With HSE06@PBE, we obtain for the (001) surface of low cristobalite (SiO2) (7.0 Å film) a calculated E_g of 5.53 eV. Experiment gives SiO2 (P3221) an optical gap of 8.5 eV (the onset of absorption, not the exciton's peak, at 80 K, by optical absorption, on a single crystal).
Calculations on a sheet of TiS2 with HSE06 yield a calculated E_g of 1.68 eV.
With PBE, we obtain for the (110) surface of Fe3Co2Ni in P4/mmm, tetragonal (6.1 Å film) a calculated E_g of 0.00 eV.
With HSE06, we obtain for the (11-20) surface of CuPt-ordered In2PAs in R3m (8.5 Å film) a calculated E_g of 1.77 eV.
With HSE06@PBE, we obtain for the (110) surface of CsKS in F-43m (13.7 Å film) a calculated E_g of 2.63 eV.
With HSE06, we obtain for rock-salt CsCl in Fm-3m, cubic a calculated E_g of 6.10 eV. Experimentally, CsCl (Pm-3m) has a band gap of 8.0 eV.
Calculations on TiSiO4 in Pmc21, orthorhombic with WC yield a calculated E_g of 3.74 eV.
With r²SCAN+D3(BJ), we obtain for ordered Sb2Se1.25S1.75 in Pm, monoclinic a calculated E_g of 1.10 eV.